Computed values

LaRu3Si2 (P6/mmm), Ba substituting for La, 1 in 6 | SCAN | density of states within about 0.4 eV of the Fermi energy 0.433 states/eV per atom
Li4AuCuSb2 (No. 160) | HSE06+D3(BJ) | calculated electronic band gap 0.5 eV
Pd4Ni2Sn3 (Amm2) | MACE-MPA-0 (machine-learned potential) | Debye temperature from elastic constants 250.4 K
TiMoN (P3m1), (11-20) surface, 4.5 Å film | r2SCAN | workfunction 3.3 eV
W3CrO12 (No. 25) | PBE | unit-cell parameter a 5.256 angstrom | unit cell dimension b 10.52 angstrom | unit-cell parameter c 4.046 angstrom | density ρ 5.904 g cm⁻³ | mean nearest-neighbour distance 1.788 angstrom | average distance d_avg from W to the 5 nearest atoms 1.880 angstrom
TiGe2 (Immm) | optB86b-vdW | density of states within about 0.2 eV of the Fermi energy 0.560 states/eV per atom | average band velocity magnitude at EF 5.502 10⁵ m/s
Sb2SeTe2 (No. 160) | PBE+D3(BJ) | unit-cell parameter a 4.194 angstrom | unit-cell parameter c 29.04 angstrom
Ti2CN (No. 166), neutral H interstitial defect, simulation box of 28 atoms | PBEsol | largest displacement magnitude among host-lattice atoms 0.103 angstrom
SnZnTe2 (R3m) | PBE+D3(BJ) | average volume per atom 32 Å³ per atom
ordered In0.5Al0.5Sb (No. 160), (11-20) surface plane, 9.1 Å slab | LDA | calculated smallest valence-to-conduction band gap at the same k-point 1.001 eV
ordered W0.25Mo0.75N (No. 164), N-site C (next to 6 Mo), 1 of 16 replaced | PBEsol | unit-cell parameter a 2.836 angstrom | unit-cell parameter c 11.36 angstrom | doped-site bond distance d_avg, averaged over the 6 nearest neighbours 2.151 angstrom | change in cell volume per atom 0.211 %
CdSiP2 (No. 160), (11-20) surface plane, 5.9 Å slab | PBEsol | calculated electronic band gap 0.0 eV; vs observed: bulk CdSiP2 (chalcopyrite, I-42d): band gap 2.34 eV (single crystal, 300 K, optical absorption edge)